Calculated properties

Q: What does r2SCAN meta-GGA give for cubic iron silicide FeSi in Pm-3m (+1% (111) biaxial strain) (remark: without LO-TO splitting)?
A: The ω_max(Γ) is 360 cm^-1.
Experimentally, unstrained FeSi (cubic, P213) has a highest zone-centre phonon of 466 cm⁻¹ (single crystal, 20 K, infrared reflectivity with Kramers-Kronig analysis).

Q: What does r2SCAN meta-GGA give for orthorhombic Co2PtNiAlSi in I212121 (-1.5% (100) biaxial strain) (remark: without LO-TO splitting)?
A: The ω_max(Γ) is 443 cm^-1.

Task: estimate the HSE03 result for tetragonal La-Fe-Ga compound LaFeGa5 in P4/mmm (remark: not the ground state; doubtful; without LO-TO splitting).
Answer: ω_max(Γ) 241 cm^-1

Q: What does r²SCAN+D3(BJ) give for monoclinic KSnFI2 in P21/m (-1.5% (001) biaxial strain) (remark: without LO-TO splitting)?
A: The ω_max(Γ) is 406 cm^-1.

Q: What does DFT (PBEsol) give for tetragonal Au-Ag-Zn compound AuAg2Zn in P4/mmm (using the AuCu2Zn cell parameters) (remark: without LO-TO splitting)?
A: The ω_max(Γ) is 270 cm^-1.

Task: estimate the PET-OMat-S (machine-learned potential) result for tetragonal Mg-Zn-Zr-Rh compound MgZn3Zr4Rh4 in I4mm (-0.8% [001] uniaxial strain) (remark: without LO-TO splitting).
Answer: ω_max(Γ) 294 cm^-1

Q: What does PET-OMat-S (machine-learned potential) give for BaCuBiTe3 in P21/m (remark: without LO-TO splitting)?
A: The ω_max(Γ) is 153 cm^-1.

Q: What does r2SCAN meta-GGA give for akimotoite (MgSiO3) (-0.75% [1-100] uniaxial strain) (remark: without LO-TO splitting)?
A: The ω_max(Γ) is 802 cm^-1.
When unstrained MgSiO3 (R-3) is measured, the highest zone-centre phonon is 802 cm⁻¹ (powder, 293 K, Raman spectroscopy).

Q: What does r2SCAN meta-GGA give for tetragonal W-Ru-Al compound WRu4Al3 in I4/mmm (-0.75% [100] uniaxial strain) (remark: without LO-TO splitting)?
A: The ω_max(Γ) is 377 cm^-1.

Q: What does DFT-LDA give for orthorhombic B4PAs2Sb in Pmm2 (remark: without LO-TO splitting)?
A: The ω_max(Γ) is 769 cm^-1.

Q: What does r2SCAN meta-GGA give for trigonal PbHg5S2Te4 in P3m1 (remark: without LO-TO splitting)?
A: The ω_max(Γ) is 240 cm^-1.

Task: estimate the DFT (PBEsol) result for SrMg2Ti2O7 in Imm2 (-1% uniaxial strain along [100]) (remark: without LO-TO splitting).
Answer: ω_max(Γ) 771 cm^-1

Task: estimate the DFT (PBEsol) result for Ta2Si in I4/mcm (+2.4% biaxial strain in the (110) plane) (remark: without LO-TO splitting).
Answer: ω_max(Γ) 419 cm^-1

Task: estimate the DFT (PBEsol) result for orthorhombic tantalum niobium titanium nitride TaNbTiN3 in Amm2 (remark: without LO-TO splitting).
Answer: ω_max(Γ) 594 cm^-1

Task: estimate the SOGGA result for Zn2Hg4Se5Te in P3m1 (+3% biaxial strain in the (10-10) plane) (remark: without LO-TO splitting).
Answer: ω_max(Γ) 208 cm^-1

Task: estimate the MACE-MPA-0 (machine-learned potential) result for Mg2In2O5 in R3m (remark: without LO-TO splitting).
Answer: ω_max(Γ) 643 cm^-1

Q: What does PET-OMAD-S (machine-learned potential) give for tetragonal copper aluminum tin selenide CuAlSnSe4 in I-4 (-1% (001) biaxial strain) (remark: without LO-TO splitting)?
A: The ω_max(Γ) is 350 cm^-1.

Q: What does HSE06 hybrid DFT give for trigonal Sr3SSe2 in P-3m1 (uniaxially strained by +1% along [1-100], zero transverse strain) (remark: without LO-TO splitting)?
A: The ω_max(Γ) is 231 cm^-1.

Task: estimate the r2SCAN meta-GGA result for Sr2CaRuSe6 in I4/m (remark: without LO-TO splitting).
Answer: ω_max(Γ) 265 cm^-1

Q: What does r2SCAN meta-GGA give for tetragonal neodymium copper germanide NdCu2Ge2 in I4/mmm (remark: without LO-TO splitting)?
A: The ω_max(Γ) is 238 cm^-1.

Task: estimate the DFT-LDA result for Li2HfI6 in P-31m (remark: without LO-TO splitting).
Answer: ω_max(Γ) 259 cm^-1

Task: estimate the HSE12s result for tetragonal magnesium gallium tin nitride MgGa2SnN4 in I-42m (remark: without LO-TO splitting).
Answer: ω_max(Γ) 706 cm^-1

Q: What does r2SCAN meta-GGA give for tetragonal Mg-Au-Pd compound MgAuPd2 in P4/mmm (remark: without LO-TO splitting)?
A: The ω_max(Γ) is 235 cm^-1.

Task: estimate the PET-OMat-S (machine-learned potential) result for trigonal VMn3Ge2C2 in P3m1 (remark: without LO-TO splitting).
Answer: ω_max(Γ) 636 cm^-1